When tetragonal TiCd in P4/nmm, no. 129 is calculated with SCAN, the D(E) averaged from about 0.2 eV below to about 0.2 eV above EF is 0.576 states/eV per atom and the average Fermi velocity is 3.668 10⁵ m/s.
We ran DFT-PBE on MgHg5S6 in Cm (remark: doubtful: the gap is so narrow that the bands may be crossed or inverted) and found that its computed electronic band gap is 0.0 eV.
When NiCu in I41/amd is calculated with DFT (LDA), the average Fermi velocity is 2.010 10⁵ m/s.
We ran MACE-MPA-0 (machine-learned potential) on monoclinic ordered In0.875Al0.125P0.875As0.125 in Pm, no. 6 ((001) plane strained biaxially by +1.5%, remaining dimensions unchanged) and found that its E_strained − E_unstrained is 5.894 meV per atom and its mean in-plane stress (negative in compression) is 2.329 GPa.
We ran DFT-PBE on tetragonal Si2CGe in P-4m2, no. 115 ((001)-plane biaxial strain: -2%) and found that its a is 3.382 Å, its c-axis length is 5.211 Å, its crystal density is 3.924 g cm⁻³, its average distance from each atom to its closest neighbor is 2.057 Å, its minimum first-shell distance around C is 1.967 Å and its largest C–ligand distance in the first coordination shell is 1.967 Å.
When tetragonal ZrIn8 in I4/mmm, no. 139 is calculated with PET-OMat-S (machine-learned potential) (remark: without LO-TO splitting), the highest optical phonon frequency at Γ is 121 1/cm.
When β-KBiS2 is calculated with DFT-r2SCAN, the computed electronic band gap is 1.8 eV. In experiments on it, the band gap is 1.55 eV (powder, diffuse reflectance).
We ran DFT (LDA) on a freestanding sheet of ordered Zr0.5Hf0.5PCl (remark: doubtful) and found that its electron affinity (EA) is 4.8 eV.
When tetragonal ThIr2Si2 in P4/nmm, no. 129 is calculated with DFT-PBEsol, the D(E) averaged from about 0.2 eV below to about 0.2 eV above EF is 0.517 states/eV per atom.
We ran RPBE+D3 on Sr3AsCl3 in Pm-3m (on the lattice of Sr3PCl3) and found that its directional harmonic mean hole mass ⟨1/mh*⟩⁻¹ is 0.364 m₀.
We ran DFT-PBEsol on trigonal TiSi5C6 in P3m1, no. 156 and found that its volume per atom is 11 A^3/atom.
We ran rigid-ion Morse (force field) on monoclinic CaCoSi2O6 in C2/c, no. 15 (under uniaxial strain of -1% in the [010] direction) and found that its volume per atom is 11 A^3/atom. When unstrained CaCoSi2O6 (C2/c) is measured, the volume is 11.09 Å³/atom (diffraction).
We ran PBE0 on orthorhombic ordered Ba0.5Sr0.5TiO3 in Imm2, no. 44 and found that its computed electronic band gap is 4.2 eV. Experiment gives Ba0.5Sr0.5TiO3 (alloy, Pm-3m) an optical gap of 3.05 eV (film, spin-coated at 5500 rpm on Si(100), annealed 850 C, reflectance Tauc plot).
We ran SevenNet-0+D3(BJ) (machine-learned potential) on cubic spinel Zn2GeO4 and found that its enthalpy of formation is -1.6 eV atom⁻¹.
When tetragonal Ba2ZrSnO6 in P4/mmm, no. 123 (external pressure of 6 GPa) is calculated with DFT-PBE, the lowest zone-center optical phonon frequency (negative if imaginary) is 90.89 1/cm and the average high-frequency dielectric constant is 4.640.
When β1-Ni3Si ((111)-plane biaxial strain: +2.4%) is calculated with PET-OMat-S (machine-learned potential), the volume per atom is 11 A^3/atom.
When monoclinic Fe2CoNi in Cm, no. 8 (external pressure of 10 GPa) is calculated with DFT (LDA), the D(E) averaged from about 0.2 eV below to about 0.2 eV above EF is 1.095 states/eV per atom, the average Fermi velocity is 2.322 10⁵ m/s, the spin polarization P close to the Fermi level is -34.54 % and the max. atomic spin moment ms is 2.433 μB.
We ran PBE+D3(BJ) on Mo2S3Se in Pmc21 and found that its enthalpy of formation is -0.9 eV atom⁻¹.
When monoclinic Ge2Bi2SeTe4 in Cm, no. 8 is calculated with MACE-MPA-0 (machine-learned potential), the enthalpy of formation is -0.2 eV atom⁻¹.
We ran GW (G₀W₀@PBE) on trigonal ordered ZnS0.75Te0.25 in P3m1, no. 156 and found that its computed electronic band gap is 1.2 eV.
When trigonal Ca4As2S in P3m1, no. 156 is calculated with SevenNet-0 (machine-learned potential), the second-order elastic constant C44 is 8.05 GPa.
We ran HSE06@PBE on MoSSe in P3m1 and found that its computed electronic band gap is 1.0 eV. Experiment gives MoSSe (P3m1) an optical gap of 1.78 eV (film, 1 layer, 0 K, photoluminescence of the neutral exciton).
We ran DFT-r2SCAN on tetragonal ordered PbZr0.5Hf0.5O3 in P4mm, no. 99 (cell parameters taken from Pb2ZrTiO6) and found that its directional harmonic mean hole mass ⟨1/mh*⟩⁻¹ is 0.538 m₀.
When orthorhombic ordered AlP0.25As0.75 in Pmm2, no. 25 ((001)-plane biaxial strain: +3%) is calculated with DFT-PBEsol (remark: doubtful), the εs is 12.